Computed values

1. GaGe2SbS5 (space group P3m1, no. 156): rev-vdW-DF2 volume per atom 20.7 Å³/atom
2. MoGe (space group P6/mmm, no. 191): AM05 electronic density of states near the Fermi level (within about 0.2 eV) 0.579 states/eV per atom
3. LiHgH2 (space group P4/mmm), at 10 GPa: LDA electronic density of states near the Fermi level (within about 0.2 eV) 0.123 states/eV per atom
4. ordered CdS0.25Se0.25Te0.5 (space group P3m1, no. 156), uniaxially strained by +1% along [0001]: MACE-MPA-0 (machine-learned potential) volume per atom 32.6 Å³/atom
5. Ta2O5 (space group I4/mmm), at 1.5 GPa: PBE volume per atom 19.1 Å³/atom [measured: Ta2O5 (Pmmm) at ambient pressure: volume = 12.73 Å³/atom (diffraction)]
6. ScInO3 (space group R32, no. 155): MACE-MPA-0 (machine-learned potential) (remark: without LO-TO splitting) maximum zone-center phonon frequency (no LO-TO splitting) 590 cm⁻¹
7. AlBNP (space group P-6m2, no. 187): PET-MAD-S 1.6+D3(BJ) (machine-learned potential) enthalpy of formation -0.58 eV atom⁻¹
8. Hf2VSnS8, two-dimensional structure: PBEsol computed band gap E_g 0.00 eV
9. BeHg3Zn2Se6 (space group Cm, no. 8): r2SCAN computed band gap E_g 0.37 eV
10. demicheleite-(Br) (bismuth sulfobromide), -4.5% isotropic strain within the (100) plane: PBE+D3(BJ) (remark: without LO-TO splitting) maximum zone-center phonon frequency (no LO-TO splitting) 295 cm⁻¹ [measured: unstrained BiSBr (Pnma): highest zone-centre phonon = 286.7 cm⁻¹ (Raman spectroscopy)]
11. Ga2CS (space group P3m1, no. 156), +3% isotropic strain within the (0001) plane: r2SCAN energy difference ΔE with respect to the unstrained lattice 23.45 meV per atom, mean in-plane stress σ_∥ (positive = tensile) 7.323 GPa
12. ordered Hf0.25Zr0.375Ti0.375N (space group P2/m, no. 10), -1.5% isotropic strain within the (001) plane: PBEsol longest N bond length in the first coordination shell 2.314 Å, out-of-plane strain normal to (001) 0.634 %
13. SnPbTe2, two-dimensional structure: HSEsol computed band gap E_g 1.15 eV
14. Au3Cu5Sn8 (space group P-3m1, no. 164): vdW-DF-cx volume per atom 20.4 Å³/atom
15. Co3Fe (space group Pm-3m): PBEsol magnetic moment per atom 1.85 μB per atom
16. GaAl2N2As (space group P3m1): PBEsol electronic density of states near the Fermi level (within about 0.2 eV) 0.179 states/eV per atom, Voigt–Reuss–Hill shear modulus 45.43 GPa, Hill-averaged Young's modulus 121.3 GPa, C11 200.7 GPa, C12 55.76 GPa, C13 88.12 GPa
17. Pb4C3Ge (space group Amm2): MS2 (remark: doubtful: it includes the strain energy of another functional's geometry) enthalpy of formation 1.31 eV atom⁻¹
18. SnSi2 (space group C2/m), +2% uniaxial strain along [001]: GFN1-xTB (tight binding) volume per atom 23.8 Å³/atom
19. HfNbN2 (space group P4/mmm, no. 123): WC+SOC (remark: doubtful) mean Fermi velocity ⟨v_F⟩ 8.457 10⁵ m/s
20. Nb3AlC2 (space group P63/mmc), +2% biaxial strain in the (0001) plane: CHGNet 0.3.0 (machine-learned potential) energy difference ΔE with respect to the unstrained lattice 4.538 meV per atom, mean in-plane stress σ_∥ (positive = tensile) 2.903 GPa
21. ordered AlP0.5As0.25Sb0.25 (space group Pm, no. 6): r2SCAN longitudinal acoustic velocity (polycrystalline average) 6.379 km s⁻¹, transverse acoustic velocity v_T in polycrystalline form 3.655 km s⁻¹, Debye temperature Θ_D from the average sound velocity 423.9 K
22. GaAl2N3 (space group Cm, no. 8), Cm-type order, 44% pairs of dissimilar atoms: HSE03 (remark: doubtful: it includes the strain energy of another functional's geometry) energy relative to the Cm ordering with 50% unlike pairs 0.876 meV per atom
23. TaBi2SbO10 (space group P4mm), at 3 GPa: WC volume per atom 20.5 Å³/atom
24. Th2SbO2I (space group P4mm, no. 99): PBEsol enthalpy of formation -2.49 eV atom⁻¹